Simulation summary

C14 HfAl2 (P63/mmc) was studied in r2SCAN0, where its cell volume per atom equals 17.0 A^3/atom.
Within RPBE, orthorhombic BaSi2O5 (barium disilicate) (Pnma) is found to have a unit-cell edge length a of 13.849 Å, a b-axis length of 7.883 Å and a lattice constant c of 4.784 Å. Measurements on it find a = 13.512, b = 7.69, c = 4.634 Å (diffraction, on the paper's own axes).
Within PBEsol, tetragonal sodium thioantimonate (P-421c) (remark: without LO-TO splitting) is found to have a highest Γ-point phonon frequency of 380 cm^-1.
orthorhombic Tl2Cu2SnS4 (Ibam) (r2SCAN-optimized structure) was studied in DD-r2SCANH, where its calculated smallest valence-to-conduction band separation at the same k-point equals 1.51 eV.
Within LC-ωPBE, PbCl2-type tin(II) chloride (r2SCAN+rVV10 optimized structure) is found to have a calculated energy band gap of 8.63 eV. In experiments on it, the band gap is 3.9 eV (300 K, diffuse reflectance).
rhombohedral AgAsSe2 (R-3m) was studied in MS2, where its unit-cell edge length a equals 3.868 Å and its lattice constant c equals 19.269 Å. Experiment gives AgAsSe2 (R-3m) a = 3.915, c = 20.376 Å (diffraction).
CuFeS2 (I-42d) was studied in RPBE, where its E_f equals -0.34 eV per atom. As measured, CuFeS2 (I-42d) has a formation enthalpy of -190.4 kJ/mol (tetragonal, 298 K).
Within BLYP, B2 cesium bromide (remark: without LO-TO splitting) is found to have a highest Γ-point phonon frequency of 44 cm^-1. In the lab, it shows a highest zone-centre phonon of 76.39 cm⁻¹ (measured phonon dispersion).
Within LDA, tetragonal KAg2SbS4 (I-42m) is found to have an E_f of -0.37 eV per atom.
V5Si3 (I4/mcm) was studied in revPBE+D3, where its E_f equals -0.72 eV per atom. As measured, V5Si3 (I4/mcm) has a formation enthalpy of -400 kJ/mol, or -0.52 eV/atom (298 K).
zinc-blende boron phosphide was studied in BEEF-vdW, where its second-order elastic constant C33 equals 342 GPa, its second-order elastic constant C44 equals 187 GPa and its second-order elastic constant C66 equals 187 GPa. Measurements on BP (F-43m) find a C44 of 190 GPa (single crystal, picosecond interferometry at room temperature).
Within rVV10, HoIr2 (Fd-3m) is found to have a cell volume per atom of 18.5 A^3/atom. Experimentally, it has a volume of 17.60 Å³/atom (diffraction).
Within G0W0 and the Wannier-Mott model, for the lowest exciton, which may be dark or indirect, orthorhombic Cs2ZnSn3Se8 (P212121) (r2SCAN+rVV10 optimized structure) (remark: with the binding by the Wannier–Mott model) is found to have a calculated optical band gap of 2.38 eV. In the lab, it shows a band gap of 2.12 eV (orthorhombic).
Within AM05, tetragonal BaFeSi4O10 (P4/ncc) is found to have a unit-cell edge length a of 7.529 Å and a lattice constant c of 16.350 Å. Experimentally, it has a = 7.495, c = 16.05 Å (gillespite, X-ray diffraction).
ZrIrSn (P-62c) was studied in r2SCANh, where its unit-cell edge length a equals 7.326 Å and its lattice constant c equals 7.386 Å. In the lab, it shows a = 7.321, c = 7.322 Å (single crystal, single-crystal X-ray diffraction).
Within LAK, monoclinic AsSeI (P21/c) is found to have a cell volume per atom of 35.7 A^3/atom. When AsSeI (P21/c) is measured, the volume is 30.09 Å³/atom (diffraction).
orthorhombic lithium copper vanadate was studied in PBE, where its static relative permittivity equals 17.9. Measurements on it find a static permittivity of 7.4 (single crystal, along a, 2 K, linear background of quasi-static polarisation loops).
Within HSE06, tetragonal PtHg2 (P4/mmm) is found to have a cell volume per atom of 22.3 A^3/atom. In experiments on PtHg2 (P4/mmm), the volume is 21.33 Å³/atom (diffraction).
Within r2SCAN+rVV10 with independent particles and HSE06's gap, at 589 nm, cubic AgI (silver(I) iodide) (F-43m) (r2SCAN+rVV10 optimized structure) is found to have a refractive index (RI) of 2.27 and an optical anisotropy Δn of 0.000. Experiment gives it a refractive index of 2.22 (sphalerite, at 589 nm). Experiment gives AgI (iodyrite, P63mc) a size of the birefringence of 0.01 (single crystal, at 589 nm).
Within PBE+D3, orthorhombic Sr4V2O4(Se2O5)(SeO3)4 (Fdd2) is found to have a cell volume per atom of 15.0 A^3/atom. When it is measured, the volume is 14.90 Å³/atom (296 K, diffraction).
Within BEEF-vdW, L12 FePt3 (Pm-3m) is found to have a unit-cell edge length a of 3.933 Å. Measurements on it find a = 3.86 Å (L1_2 cubic).
Within an optimally tuned hybrid with spin-orbit coupling, rhombohedral Zn2In2S5 (R3m) (r2SCAN+rVV10 optimized structure) is found to have a calculated smallest valence-to-conduction band separation at the same k-point of 1.19 eV. In the lab, it shows a band gap of 2.62 eV (IIIa, 300 K, direct, E perpendicular to c, reflection).
Within r2SCAN0, rhombohedral Co3Sn2S2 (R-3m) is found to have a spin moment of cobalt of 1.40 μB. As measured, it has an ordered moment of 0.32 μB (rhombohedral shandite-type, kagome Co layers, single crystal, for Co, 2 K, bulk magnetization).
Within r2SCAN+rVV10, monoclinic CrF2 (chromium difluoride) (P21/c) is found to have a calculated smallest valence-to-conduction band separation at the same k-point of 1.49 eV.